DFT results

[r2SCAN] Ga5 La3 O14 Sn1 (No. 150), (10-10) surface, top layer O, then GaO, from the bulk band edges: ionization potential = 7.01 eV
[r2SCAN with HSE06 band edges] Ag1 Cd2 Ga1 S4 (No. 121), missing Cd atom (VCd) (remark: further charges may be stable): unpaired electron count at charge +2 = 0.00, unpaired electron count at charge 0 = 0.00, unpaired electron count at charge -1 = 1, unpaired electron count at charge -2 = 0.00
[r2SCAN+rVV10] Sb1 Th1 (No. 225): volume = 32.0 Å³ per atom; vs expt.: volume = 31.52 Å³/atom (diffraction)
[r2SCAN with HSE06 band edges] Ba3(VO)2(PO4)4 (P-1), K on Ba's site, site 2i at 0.42 0.79 0.41, in equilibrium with the phases into which the crystal would decompose (remark: further charges may be stable): formation energy for EF in the middle of the band gap = 1.00 eV
[HSE06] 2H-MoS2 (No. 194), F replacing S (FS): spectral width of the emission at T = 300 K (e⁻ capture, initial q = +1) = 0.33 eV
[DD-RSH-CAM] MgSiO3 perovskite, interstitial Si (Si(i)) (remark: further charges may be stable): trap level Et − Ev (+4/+2) = 4.50 eV, trap depth Ec − Et (+4/+2) = 5.37 eV, trap level Et − Ev (+2/0) = 7.26 eV, trap depth Ec − Et (+2/0) = 2.62 eV
[r2SCAN+rVV10 with HSE06 band edges] As1 Sb1 Sn1 Zn1 (No. 9), C replacing Sb (CSb): trap level Et − Ev (0/−1) = 0.01 eV, trap depth Ec − Et (0/−1) = 0.50 eV
[r2SCAN with HSE06 band edges] ZnAlPSe (R3m), Se vacancy, in the growth that favours it most (remark: further charges may be stable): formation energy for EF in the middle of the band gap = 2.28 eV
[r2SCAN+rVV10] Ba1 Cl4 Zn1 (No. 60), (001) surface, top layer Cl, then Cl and BaZn, from the bulk band edges: CBM depth below vacuum = 2.69 eV
[r2SCAN] GaNbO4 (C2/m), neutral O vacancy, site 4i at 0.14 0 0.02, O-rich: formation energy before geometry optimization = 6.58 eV, change in net magnetisation = 0.0 Bohr magnetons
[r2SCAN with HSE06 band edges] In1 Ir1 Mg1 Zr1 (No. 216), C replacing In (CIn): trap level Et − Ev (0/−1) = 0.03 eV, trap depth Ec − Et (0/−1) = 1.07 eV
[r2SCAN with HSE06 band edges] BaCu2Se2 (Pnma), F on Se's site, site 4c at 0.34 0.25 0.46: trap level Et − Ev (+1/−1) = 1.31 eV, trap depth Ec − Et (+1/−1) = 0.37 eV
[r2SCAN] Sr2P2S6 (P21/c), (010) surface, ending in S over S, from the bulk band edges: CBM depth below vacuum = 2.88 eV
[HSE06] monoclinic HfO2 (No. 14), Ba replacing Hf (BaHf) (remark: the host may rearrange around Ba_Hf(+1); a lower state of Ba_Hf(+1) may be missing; shallow levels aren't counted): maximum stable charge = 1 e
[r2SCAN] Ag2 Si2 Y1 (No. 139), (001) surface, top layer a half-occupied layer of Ag, then Si: average surface stress (fxx + fyy)/2 (positive in tension) = 0.1 N/m
[DD-RSH-CAM] F6 Sn1 Zr1 (No. 13), Al replacing Zr (AlZr): trap level Et − Ev (+1/−1) = 2.54 eV, trap depth Ec − Et (+1/−1) = 4.03 eV